First-principles data

Crystal, Symmetry, System, observed, Functional, Result
Hf2Ge, "I4/mcm, no. 140", "(110) biaxial strain, ε = +0.8%", "unstrained Hf2Ge (I4/mcm): a = 6.596, c = 5.291 Å (polycrystal, X-ray powder diffraction)", r²SCAN, unit-cell edge length a 6.607 Å; lattice parameter c 5.337 Å; theoretical density 12.25 g/cm3; ⟨dNN⟩ 2.777 Å; d_min(Hf–first shell) 2.822 Å; longest Hf bond length in the first coordination shell 3.554 Å
MgRuCuZn, "Pmmm, no. 47", -, -, r²SCAN, unit-cell edge length a 3.389 Å; unit-cell edge length b 3.986 Å; lattice parameter c 4.060 Å; theoretical density 7.700 g/cm3; ⟨dNN⟩ 2.616 Å; d_min(Zn–first shell) 2.616 Å
ZrHf4Co, "P4/mmm, no. 123", -, -, r²SCAN, unit-cell edge length a 3.173 Å; lattice parameter c 11.95 Å; theoretical density 11.93 g/cm3; ⟨dNN⟩ 2.920 Å; d_min(Zr–first shell) 3.173 Å; longest Zr bond length in the first coordination shell 3.220 Å
Ga3AlSe2S2, "P3m1, no. 156", -, -, HSE06+D3, unit-cell edge length a 3.666 Å; lattice parameter c 16.22 Å; theoretical density 4.032 g/cm3; ⟨dNN⟩ 2.388 Å; d_min(Al–first shell) 2.331 Å; longest Al bond length in the first coordination shell 2.497 Å